DFT results

[SOGGA11] Co2B (dicobalt boride) (I4/mcm, no. 140), uniaxially strained by +1% along [110]: cell volume per atom = 9.1 A^3/atom; vs observed: unstrained Co2B (I4/mcm): volume = 8.85 Å³/atom (diffraction)
[AM05] ZnIr2Ta2 (P4/mbm, no. 127): average DOS within approximately ±0.2 eV of the Fermi level = 0.516 states/eV per atom
[SevenNet-l3i5 (machine-learned potential)] Cu3AuLi6 (C2): cell volume per atom = 14.1 A^3/atom
[HSE06+D3] alpha-oxygen (O), 3 GPa: calculated E_g = 3.57 eV
[LDA] RhCsS2 (R-3m, no. 166): cell volume per atom = 20.9 A^3/atom
[WC] TlCuS2 (P-4m2, no. 115): formation energy per atom = -0.25 eV atom⁻¹; vs observed: TlCuS2 (phase not stated): formation enthalpy = -0.255 eV/atom (298 K, EMF)
[r2SCAN] GaPdZrLi (P-43m, no. 215), same cell size and shape as LiZrPdAl: average DOS within approximately ±0.4 eV of the Fermi level = 0.264 states/eV per atom
[WC] CsKMgPb (Amm2): formation energy per atom = -0.21 eV atom⁻¹
[rMS-RPBEl] ordered BaMg0.75Zn0.25 (P4/mmm, no. 123): cell volume per atom = 40.8 A^3/atom
[PBEsol] Zn5Mg2S5Se2 (Cm, no. 8): cell volume per atom = 21.0 A^3/atom
[MACE-MPA-0+D3(BJ) (machine-learned potential)] LuSeH (P-6m2, no. 187): cell volume per atom = 15.1 A^3/atom
[HSE06] PdRbCsH4 (I-4m2, no. 119): electron effective mass m* = 0.71 m0